DFT results

Compound & Space group & System & Theory & Remark & Result & measured \\
\hline
NiFe & R-3m & +1.5% biaxial strain in the (0001) plane & PET-OMat-S (machine-learned potential) & - & energy relative to the unstrained cell 5.147 meV/atom; mean in-plane stress, positive in tension 4.766 GPa & - \\
CaAgAs & P-62m & +1.6% biaxial strain in the (0001) plane, other dimensions held & DFT (PBE) & without LO-TO splitting & top optical phonon 216 cm-1 & - \\
rock-salt rubidium hydride & - & -0.75% isotropic strain within the (001) plane & vdW-DF-cx & - & volume 27 Å³/atom & unstrained RbH (Fm-3m): volume = 27.35 Å³/atom (298 K, diffraction) \\
SnSi4 & R3m & +2.4% biaxial strain in the (0001) plane, other dimensions held & optB86b-vdW & doubtful: the gap is so narrow that the bands may be crossed or inverted & calculated band gap 0.1 eV & - \\
Ti3CN2 & Fmmm & - & PET-OMat-S (machine-learned potential) & - & energy relative to the Cmmm order 0.535 meV/atom & - \\
Lu2ScTiO6 & I4/m & - & MACE-MPA-0 (machine-learned potential) & without LO-TO splitting & top optical phonon 749 cm-1 & - \\
ordered InP₀.₅Sb₀.₅ & P4̄m2, No. 115 & [100], [001] shear strain component = +1.2% & DFT-LDA & - & energy relative to the unstrained cell 0.432 meV/atom; shear stress 0.397 GPa & - \\
As₂Re₃S₃ & P6̄2m, No. 189 & in the Re₃P₂S₃ lattice & DFT (PBEsol) & - & mean distance to the nearest neighbour 2.394 Å; mean distance from the As site to its 14 nearest neighbours 2.762 Å & - \\
AsGaInP & R3m, No. 160 & -1% isotropic strain within the (0001) plane & DFT (PBEsol) & - & lowest optical phonon at the zone centre (negative if imaginary) 52.04 cm⁻¹ & - \\
NiAs₂ (nickel diarsenide) & C2/c, No. 15 & +1% [001] uniaxial strain & SCAN & doubtful: the k-points may have missed a band edge, or a crossing of bands & calculated smallest direct gap 0.612 eV & unstrained NiAs2 (β, rammelsbergite, marcasite type, Pnnm): band gap = 0.05 eV (ceramic, thermal gap, approximate, from data at 400-500 K, resistivity vs temperature) \\
KYSn2O6 & Amm2 & - & MACE-MPA-0+D3(BJ) (machine-learned potential) & - & lowest optical phonon at the zone centre (negative if imaginary) -58.61 cm⁻¹ & - \\
rutile-type cobalt fluoride & - & - & DFT (PBEsol) & - & lattice constant a 4.652 Å; lattice constant c 3.167 Å; density 4.696 g/cm³; mean distance to the nearest neighbour 1.994 Å; shortest distance from F to its first shell of neighbours 1.994 Å; longest distance from F to its first shell of neighbours 2.046 Å & a = 4.7, c = 3.18 Å (rutile), density = 4.46 g/cm³ (298 K) \\
NiAs-type scandium monotelluride & - & starting from the NiAs-type structure & DFT (PBEsol) & - & lattice constant a 4.024 Å; lattice constant c 6.966 Å; density 5.867 g/cm³; mean distance to the nearest neighbour 2.903 Å; shortest distance from Sc to another atom 2.903 Å & a = 4.13, c = 6.749 Å (NiAs type), density = 5.65 g/cm³ (hexagonal, 298 K) \\
lithium magnesium vanadium oxide Li₂MgV₃O₈ & P31c, No. 159 & - & PBE+U & - & net moment 0.2 μB/atom & - \\
calcium chromium nickel oxide Ca₃CrNiO₆ & C2/c, No. 15 & - & PBE+U & - & net moment 0.4 μB/atom & - \\
cesium silver yttrium bromide Cs₂AgYBr₆ & P4/mmm, No. 123 & P4/mmm-ordered, unlike-pair fraction 33% & B3LYP & doubtful: it includes the strain energy of another functional's geometry & energy relative to the Fm-3m order 39.22 meV/atom & - \\
Pb₂ZrTiO₆ (PZT 50/50) & R3m, No. 160 & - & PBEsol+U & - & volume 13 Å³/atom & - \\
ordered Ga₀.₅Al₁.₅O₃ & Pm, No. 6 & (001) biaxial strain, ε∥ = +2.4%, ε⊥ = 0 & DFT (PBEsol) & - & mean distance to the nearest neighbour 1.909 Å; shortest distance from O to its first shell of neighbours 1.769 Å; longest distance from O to its first shell of neighbours 2.059 Å & - \\
Pb₃S₂Se₃Sn₂ & R3m, No. 160 & - & DFT (PBE) & - & transverse speed of sound in a polycrystal 1.486 km/s; elastic Debye temperature 162.5 K & - \\
GaGe₂SbTe₅ & P3m1, No. 156 & -0.5% isotropic strain within the (0001) plane & r2SCAN meta-GGA & - & calculated band gap 0.0 eV & - \\
ordered Cd₀.₅Hg₀.₅Se & P3m1, No. 156 & -1.5% [11̄00] uniaxial strain & Stillinger-Weber (force field) & - & volume 28 Å³/atom & - \\
InGaAlP3 & P3m1 & +1% biaxial strain in the (10-10) plane & GFN1-xTB (tight binding) & - & energy relative to the unstrained cell 1.859 meV/atom; mean in-plane stress, positive in tension 1.282 GPa & - \\
CdCl₂ (cadmium(II) chloride) & P3̄m1, No. 164 & - & PBE+D3(BJ) & - & energy of formation -1.2 eV/atom & CdCl2 (R-3m): formation enthalpy = -391 kJ/mol (298 K, thermochemical tables) \\
lanthanum scandium aluminum oxide La₂ScAlO₆ & R3̄, No. 148 & - & DFT (PBEsol) & doubtful & hole mass (harmonic mean over directions) 0.999 m_e & - \\
silver vanadium oxide Ag₂VO₃ & P2₁/c, No. 14 & - & PBE+U & - & net moment 0.2 μB/atom & - \\
GeSi₃TaTi₃ & Pm, No. 6 & [100], [010] shear strain component = +2.4% & optB88-vdW & - & density of states within about 0.2 eV of the Fermi level 0.612 states/eV per atom; energy relative to the unstrained cell 1.576 meV/atom; shear stress 1.050 GPa & - \\
ruthenium cobalt nickel silicide RuCoNiSi₆ & I4mm, No. 107 & - & MS2 & - & density of states within about 0.2 eV of the Fermi level 0.380 states/eV per atom & - \\
GePt₃Si₂Ti₃ & P6̄2m, No. 189 & +1% isotropic strain within the (0001) plane & r2SCAN meta-GGA & - & energy relative to the unstrained cell 2.559 meV/atom; mean in-plane stress, positive in tension 2.816 GPa & - \\
ordered In₀.₅Al₀.₅Sb & Cm, No. 8 & +1% [001] uniaxial strain & DFT (PBEsol) & - & calculated band gap 0.4 eV & - \\
WC (tungsten carbide) & P6₃mc, No. 186 & - & r2SCAN meta-GGA & - & density of states within about 0.2 eV of the Fermi level 0.365 states/eV per atom & - \\
rock-salt vanadium mononitride & Fm3̄m, No. 225 & - & DFT (PBE) & doubtful: it includes the strain energy of another functional's geometry & energy of formation -0.9 eV/atom & formation enthalpy = -217 kJ/mol (cubic) \\
CSi₉ & I4̄m2, No. 119 & - & DFT (PBEsol) & - & energy of formation 0.2 eV/atom & - \\